Simulation summary

compound & symmetry & case & method & remark & result & expt. \\
\hline
TiO$_{2}$ & P6$_{2}$22 & - & revPBE & - & volume per atom 20 Å³ per atom & TiO2 (P42/mnm): volume = 10.40 Å³/atom (diffraction) \\
W$_{2}$MoN$_{3}$ & Amm2 & biaxially strained by -1% in the (001) plane & DFT-PBEsol & - & near-Fermi-level density of states (DOS, window half-width ≈ 0.2 eV) 0.494 states/eV per atom; E(ε) − E(0) 5.528 meV per atom; average in-plane normal stress (+ tensile, − compressive) -8.684 GPa & - \\
Li$_{2}$MgPb & P6$_{3}$/mmc & - & DFT-PBEsol & - & ΔH$_{f}$ -0.3 eV/atom & - \\
CdCu$_{3}$SnSiO$_{8}$ & R3m & -3% equibiaxial strain in (0001), other strain components zero & DFT-PBEsol & doubtful: the gap is so narrow that the bands may be inverted & hole effective mass (harmonic mean over directions) 1.732 m0 & - \\
orthorhombic tridymite (SiO2) & C2221 & +2% biaxial strain in the (001) plane, other dimensions held & DFT-PBE & - & lowest zone-centre optic mode frequency (negative when imaginary) 41.27 1/cm & - \\
Li$_{8}$VO$_{6}$ & R-3 & - & DFT (LDA) & - & magnetic moment 0.1 Bohr magnetons per atom & - \\
Cd2AsBr & P-6m2 & on the lattice of Cd2AsI & DFT (LDA) & - & calculated energy gap 0.0 eV & - \\
K$_{2}$InGaSe$_{4}$ & I-42m & - & MACE-MPA-0 (machine-learned potential) & - & elastic stiffness constant C$_{44}$ 3.98 GPa; Poisson's ratio from the Hill-averaged bulk and shear moduli 0.305; aggregate compressional wave velocity V$_{P}$ 2.652 km s⁻¹; polycrystalline transverse sound velocity 1.404 km s⁻¹; Debye temperature from elastic constants 152.1 K & - \\